Simulation summary

Calculations on zinc-blende aluminum arsenide (space group F-43m) with r2SCAN meta-GGA yield a formation energy of -0.63 eV/atom. Experiment gives it a formation enthalpy of -27.8 kcal/mol (298 K). Calculations on monazite neodymium phosphate with r2SCAN meta-GGA yield an isotropic shear modulus of 62.3 GPa, an isotropic Young's modulus of 160 GPa, an isotropic Poisson's ratio of 0.289, an elastic constant C11 of 271 GPa, an elastic constant C12 of 73.2 GPa and an elastic constant C13 of 76.6 GPa. As measured, it has a shear modulus of 61 GPa (polycrystal) and a Young's modulus of 157 GPa (monazite). With vdW-DF-cx, we obtain for C15 ZrFe₂ (space group Fd-3m) a bulk modulus of 170 GPa. Measurements on ZrFe2 (Fd-3m) find a bulk modulus of 148.2 GPa (longitudinal and transverse sound velocities). Calculations on α-copper indium diselenide with HSEsol yield a Debye temperature of 239 K. Measurements on it find a Debye temperature of 221.9 K (chalcopyrite). With r2SCAN0, we obtain for klockmannite copper(II) selenide a calculated band gap of 0.00 eV. With MACE-MPA-0 (a learned potential that was trained on PBE), at its own relaxed structure and not DFT's, we obtain for GdPd (space group Cmcm) a volume of 23.5 Å³/atom. As measured, it has a volume of 22.41 Å³/atom (diffraction). Calculations on CsHoZnTe₃ (space group Cmcm) with HSE06 hybrid DFT yield a lattice constant a of 4.415 Å, a lattice constant b of 17.212 Å and a lattice constant c of 11.662 Å. Measurements on CsHoZnTe3 (Cmcm) find a = 4.376, b = 16.721, c = 11.582 Å (153 K, diffraction, on the paper's own axes). With DFT (PBEsol), we obtain for sillenite-type Bi₁₂GeO₂₀ an electronic permittivity of 6.49.